crystal & symmetry & system & method & remark & calculated band gap [eV] & expt. \\
\hline
RuAg2O2F4 & C2/m & -3% biaxial strain in the (010) plane, other dimensions held & TPSSh & - & 1.5 & - \\
Ga₂STe₂ & No. 44 & - & HSE & - & 2.4 & - \\
TiCr2S6 & C2/m & +1.5% uniaxial strain along [010] & r2SCAN+rVV10 & - & 0.0 & - \\
Mn₃Sn & No. 225 & - & DFT-LDA & not the ground state & 0.0 & Mn3Sn (P63/mmc): band gap 0 eV (a metal, no gap) \\
HfOs₄Zn₂Ge & No. 123 & - & DFT-LDA & - & 0.0 & - \\
hexagonal WC & No. 187 & under biaxial strain of +0.75% in the (112̄0) plane & r2SCAN+SOC & - & 0.0 & unstrained WC (P-6m2): band gap 0 eV (a metal, no gap) \\
Pb₃SnSeTe₂S & No. 25 & under biaxial strain of +0.8% in the (001) plane & rMS-RPBEl & - & 0.2 & - \\
CdTiO₃ & No. 62 & -0.8% uniaxial deformation along [001] & EV93 & - & 2.4 & unstrained CdTiO3 (Pnma): band gap 2.8 eV (powder, diffuse reflectance) \\